First-principles data

| Compound | Symmetry | Case | Functional | Remark | Result | observed |
|---|---|---|---|---|---|---|
| C12H10Br2ZnN2O4 | P-1 | - | r2SCAN+rVV10 | - | calculated lowest direct band-gap energy E_dir 2.507 eV | - |
| Zn2Ge2AsP2Sb | P1 | - | DFT-HSE06 | - | calculated lowest direct band-gap energy E_dir 1.252 eV | - |
| LiNGeO | R-3 | - | GW (G0W0@PBEsol) | - | calculated lowest direct band-gap energy E_dir 2.906 eV | - |
| Zn4Mg3STe6 | R3m | - | DFT-HSE06 | - | calculated lowest direct band-gap energy E_dir 2.325 eV | - |
| CdGeIn2O5 | P3m1 | - | DFT-HSE06 | - | calculated lowest direct band-gap energy E_dir 1.950 eV | - |
| Zn3BeSe4 | P-43m | uniaxial [001] strain of +3%, laterally clamped | DD-r2SCANH | - | calculated lowest direct band-gap energy E_dir 3.174 eV | - |
| BiOF | R-3m | - | QSGW | - | calculated lowest direct band-gap energy E_dir 5.218 eV | BiOF (P4/nmm): band gap 3.64 eV (optical gap) |
| stillwellite-type barium borophosphate | - | - | DFT-HSE06 | - | calculated lowest direct band-gap energy E_dir 7.580 eV; median photon energy of the optical transitions 14.98 eV | - |
| monoclinic HfO2 | P21/c | - | HSE06@PBE | - | calculated lowest direct band-gap energy E_dir 5.949 eV | smallest direct gap 5.61 eV (monoclinic, powder, 300 K, diffuse reflectance) |
| HgYCsSe3 | Cmcm | uniaxial [010] strain of +1.5%, laterally clamped | GW (G0W0@HSE06) | - | calculated lowest direct band-gap energy E_dir 2.766 eV | unstrained HgYCsSe3 (Cmcm): band gap 2.54 eV (single crystal, (001) face, single-crystal optical absorption) |
| lanthanum orthotantalate | I41/a | under 20 GPa pressure | TASK | - | calculated lowest direct band-gap energy E_dir 5.699 eV | - |
| Ca2H3Br | P-3m1 | +1.6% strain applied along the [0001] axis | HLE17 | - | calculated lowest direct band-gap energy E_dir 2.999 eV | - |
| Ca4SiGeO8 | Cmmm | - | B3LYP | - | calculated lowest direct band-gap energy E_dir 6.218 eV | - |
| orthophosphoric acid | Cm | - | PBEsol+D3(BJ) | - | calculated lowest direct band-gap energy E_dir 6.291 eV | - |
| Ge2SeTe | - | sheet, -1.5% uniaxial strain along a shortest lattice vector | GW (G0W0@r2SCAN) | - | calculated lowest direct band-gap energy E_dir 1.104 eV | - |
| AlScGa4Y2N8 | Amm2 | - | AM05 | - | calculated lowest direct band-gap energy E_dir 1.906 eV | - |
| LiRa2ReO6 | Fm-3m | - | revTPSS | - | calculated lowest direct band-gap energy E_dir 1.939 eV | - |
| GeBiSe3 | R-3 | - | r2SCAN+D3(BJ) | doubtful: two programs disagree under rev-vdW-DF2 | calculated lowest direct band-gap energy E_dir 0.631 eV | - |
| C16H4Cl4N4 | P-1 | - | optB88-vdW | - | calculated lowest direct band-gap energy E_dir 1.747 eV | - |
| TiHf2Se6 | C2/m | -1% strain applied along the [010] axis | HSE06+D3 | - | calculated lowest direct band-gap energy E_dir 0.669 eV; E(ε) − E(0) 0.984 meV per atom; longitudinal stress in uniaxial tension (+) or compression (−) -1.245 GPa | - |
| V2AgScO7 | C2 | - | DFT-HSE06 | - | calculated lowest direct band-gap energy E_dir 3.707 eV | - |
| PbCdMg3SeTe4 | Cm | - | evGW0@r2SCAN | - | calculated lowest direct band-gap energy E_dir 2.688 eV | - |
| 2H-CuYO2 | - | -2.4% biaxial strain parallel to (10-10) | DD-RSH-CAM | - | calculated lowest direct band-gap energy E_dir 4.810 eV | - |
| Zn4CdS2Se3 | Imm2 | - | TM | - | calculated lowest direct band-gap energy E_dir 1.346 eV | - |
| triclinic disilver dimolybdate | - | - | DFT-HSE06 | - | calculated lowest direct band-gap energy E_dir 3.505 eV | smallest direct gap 2.71 eV (diffuse reflectance) |
| V2NbTaPbO11 | R3m | +1% biaxial strain parallel to (0001) | DFT-HSE06 | - | calculated lowest direct band-gap energy E_dir 3.853 eV | - |
| Ag3CuBa2O4 | C2/m | +2.4% biaxial strain parallel to (001) | r2SCANh | - | calculated lowest direct band-gap energy E_dir 2.627 eV | - |
| C2H8ClN5O | P-1 | -1.5% strain applied along the [001] axis | SCAN0 | - | calculated lowest direct band-gap energy E_dir 6.899 eV | - |
| Sn2SeTe | Cm | in the Pb2SeTe lattice | DFT-HSE06 | - | calculated lowest direct band-gap energy E_dir 1.216 eV; hole effective mass mh* harmonically averaged over directions 0.245 m_0; median photon energy of the optical transitions 2.859 eV | - |
| In2B2PAs3 | Cm | +1.5% biaxial strain in the (010) plane, other dimensions held | DFT-HSE06 | - | calculated lowest direct band-gap energy E_dir 0.443 eV | - |
| Cd2Ge3O8 | C2/m | +2.4% uniaxial strain along [100], other dimensions held | DFT-HSE06 | - | calculated lowest direct band-gap energy E_dir 3.428 eV | - |
| Bi2SrO6 | P-31m | +2% strain applied along the [11-20] axis | GW (G0W0@r2SCAN) | - | calculated lowest direct band-gap energy E_dir 2.982 eV; median photon energy of the optical transitions 8.861 eV | - |